crystal & symmetry & system & method & remark & result & experiment \\
\hline
La$_4$As$_3$Te & Cmmm, #65 & - & DFT (r2SCAN) & - & r2SCAN square-wire resistivity ρ (w = 8 nm, T = 300 K) 54.0 μΩ-cm & - \\
rutile SnO$_2$ & - & - & DFT (r2SCAN) & - & maximum eigenvalue of the hole effective-mass tensor 1.94 mₑ; energy separation to the next band at the valence band maximum 0.77 eV; minimum CB to CB+1 separation ΔE$_{min}$ around the CBM 4.90 eV; minimum splitting between the top two valence bands near the VBM 0.63 eV & - \\
YCa$_2$NaO$_4$ & Pmmm, #47 & - & r2SCAN+rVV10 & - & calculated direct band gap 4.39 eV & - \\
Bi$_2$LaLi$_3$ & P-3m1, #164 & - & r2SCAN+rVV10 & - & density 6.60 g/cm³; energy relative to the most stable decomposition products -32 meV per atom; cohesive energy (E$_{coh}$) 3.25 eV per atom & - \\
RbTaP$_2$O$_8$ & C2/m, #12 & - & r2SCAN+rVV10 & without LO-TO splitting & maximum zone-center phonon frequency (no LO-TO splitting) 1296 1/cm & - \\
IrBaNaH$_6$ & F-43m, #216 & - & r2SCAN, quasi-harmonic to first order & - & mean linear thermal expansion coefficient at 300 K from r2SCAN 26.6 ×10⁻⁶ K⁻¹; average Grüneisen parameter at 300 K (r2SCAN) 1.68; thermal pressure coefficient αK_T at 300 K calculated with r²SCAN 2.67 MPa/K & - \\
Sc$_2$CaS$_4$ & P-31m, #162 & temperature: 300 & Boltzmann equation in PET-MAD, on a structure that the potential relaxed and DFT didn't & - & relative weight of the Wigner coherence term in κ$_{lat}$ at 300 K (BTE with an ML interatomic potential) 8 %; fraction of the scattering of heat-carrying phonons arising from four-phonon (4ph) processes at 300 K in a Boltzmann transport calculation with a machine learning interatomic potential (MLIP) 4 %; MFP below which phonons contribute 50% of κ$_{lat}$ at 300 K (ML potential, BTE) 28.4 nm & - \\
HgB$_2$S$_4$ & P-1, #2 & - & DFT (r2SCAN) & - & density 3.52 g/cm³; energy relative to the most stable decomposition products 32 meV per atom; cohesive energy (E$_{coh}$) 3.91 eV per atom & - \\
cinnabar (HgS) & P3$_1$21, #152 & - & DD-RSH-CAM with spin-orbit coupling & - & calculated band-gap energy 2.37 eV & band gap = 2.0 eV \\
PdBaH$_3$ & P4/mbm, #127 & - & DFT (PBEsol) & - & formation energy -0.56 eV per atom & - \\
SrSmO$_4$B & P-6m2, #187 & - & DFT (r2SCAN) & - & mean atomic volume 14.1 Å^3/atom & - \\
Sn$_2$Zr & Fddd, #70 & - & r2SCAN+rVV10 & - & formation energy -0.49 eV per atom & - \\
Sc3Hf2Se6 & C2/m & - & r2SCAN+rVV10, from the optical spectrum & - & plasma frequency ω$_p$ of the free electrons 3.24 eV & - \\
Ti$_9$Sr$_7$P$_4$O$_{16}$ & Amm2, #38 & - & DFT (r2SCAN) & - & mean atomic volume 14.1 Å^3/atom & - \\
AlOs$_3$Ru$_2$B$_4$ & Pmmm, #47 & - & DFT (r2SCAN) & - & net magnetization 0.00 μ_B/atom & - \\
Ge$_2$P$_2$Se$_6$ & Pc, #7 & gap: HSE06, wavelength: 589, thickness: 500 & r2SCAN+rVV10 with independent particles and HSE06's gap, at long wavelengths & - & n(0) (IPA) 2.93; independent-particle birefringence Δn in the long-wavelength limit 0.145 & - \\
YbAg5 & F-43m & - & DFT (r2SCAN) & - & formation energy -0.17 eV per atom & - \\
ScTl$_2$NaCl$_6$ & Fm-3m, #225 & - & DFT (r2SCAN) & - & electron band mass 3.82 mₑ & - \\
GaLuLa$_6$ & Fm-3m, #225 & - & DFT (PBEsol) & - & net magnetization 0.00 μ_B/atom & - \\
CsLa2CuSe4 & Cmcm & - & DFT (r2SCAN) & without LO-TO splitting & maximum zone-center phonon frequency (no LO-TO splitting) 200 1/cm & - \\
GaNaTe2 & I-42d & - & DFT (r2SCAN) & - & calculated direct band gap 1.98 eV; calculated band-gap energy (incl. SOC) 1.81 eV & - \\
AlPd$_2$Li & P4/mmm, #123 & - & DFT (r2SCAN) & - & mean atomic volume 13.5 Å^3/atom & - \\
GeOs2AsS2 & Cm & - & hybrid DFT (HSE06) & - & calculated direct band gap 1.32 eV & - \\
Au$_3$Cs$_3$Sb$_2$ & R-3m, #166 & - & DFT (r2SCAN) & - & net magnetization 0.00 μ_B/atom & - \\